crystal & space group & system & observed & method & remark & average electron effective mass [m0] \\
\hline
YGaN2 & P-4m2, #115 & - & - & PBE & - & 0.22 \\
zinc-blende CdTe & F-43m, #216 & - & electron mass 0.11 m_e (zincblende, 300 K) & PBEsol & - & 0.05 \\
3C-SiC & F-43m, #216 & -2.4% equibiaxial strain in (001) & unstrained SiC (zincblende, F-43m): electron mass 0.31 m_e & GFN1-xTB (tight binding) & - & 0.43 \\
GaAl2PAs2 & P3m1 & - & - & PBEsol+D3(BJ) & - & 0.33 \\
Rb2Te & Fm-3m, #225 & lattice parameters set to Rb2Se values & - & rSCAN & - & 0.30 \\
w-BN & P63mc & - & - & revPBE+D3(BJ) & - & 0.58 \\
TiSiC2 & P3m1, #156 & +2% uniaxial deformation along [0001], cell otherwise fixed & - & GLLB-SC & doubtful & 0.39 \\
AlBN2 & P3m1, #156 & - & - & PBE & - & 0.50 \\
GaB3P4 & P-43m, #215 & - & - & r²SCAN+D3(BJ) & - & 0.26 \\
3R-YCuO2 & - & - & - & PBEsol & - & 0.65 \\
delafossite AgInO2 & R-3m, #166 & - & - & PBE+D3 & - & 0.31 \\
GaAlSb2 & I-42d & - & - & r²SCAN+rVV10 & - & 0.15 \\
2H-ZnSe & - & - & ZnSe (cubic, F-43m): electron mass 0.16 m_e & PBEsol & - & 0.10 \\
zinc-blende ZnTe & - & -1.2% equibiaxial strain in (001) & unstrained ZnTe (F-43m): electron mass 0.13 m_e & LDA & - & 0.08 \\
anatase TiO2 & - & under an applied pressure of 7.5 GPa & TiO2 (anatase, I41/amd) at ambient pressure: electron mass 1 m_e (smallest effective mass, slightly oxygen-deficient) & PBE & - & 0.57 \\
rhombohedral GeTe & - & (0001) in-plane biaxial strain of +1.6%, no out-of-plane cell relaxation & - & PBEsol & - & 0.28 \\
rock-salt MgSe & - & - & - & AM05 & - & 0.29 \\
K4HI3 & Pm-3m, #221 & - & - & LDA & - & 0.65 \\
zinc-blende GaP & F-43m & +1% biaxial strain in the (001) plane, other dimensions held & GaP (F-43m): electron mass 0.25 m_e (n-type, cyclotron mass, B along [100], pulsed-field cyclotron resonance) & LDA & doubtful & 0.33 \\
MgSnN2 & R-3m, #166 & - & - & rev-vdW-DF2 & - & 0.16 \\
BeZn2S3 & P3m1, #156 & (10-10) in-plane biaxial strain of +3%, no out-of-plane cell relaxation & - & PBEsol & - & 0.20 \\
antifluorite Na2Te & - & -2.4% equibiaxial strain in (001) & - & PBEsol & - & 0.21 \\
LiO3Br & R3m, #160 & - & - & PBE+D3(BJ) & - & 0.87 \\
ordered Sc0.5In0.5N & R3m, #160 & - & - & MS2 & - & 0.19 \\